DFT results

Formula; Symmetry; Case; Method; Remark; Result; experiment
Hf3ZrO8; P-1; -; revTPSS; doubtful: it includes the strain energy of another functional's geometry; relative energy E_rel (reference: I-42m ordering) -0.236 meV atom⁻¹; -
cubic SrTiO3; Pm-3m; +1% biaxial strain parallel to (111); HSE06 hybrid DFT; -; calculated direct band gap 3.425 eV; unstrained SrTiO3 (cubic perovskite, Pm-3m): smallest direct gap 3.77 eV (single crystal, 300 K, spectroscopic ellipsometry)
Pb4Sn3Se7; R-3m; +2% biaxial strain parallel to (0001); MACE-MPA-0 (machine-learned potential); -; volume per atom 29.5 Å3/atom; -
antifluorite K2SnCl6; -; +1.5% biaxial strain parallel to (001); DFT (PBE); -; lowest zone-centre optic mode frequency (negative when imaginary) -42.71 1/cm; -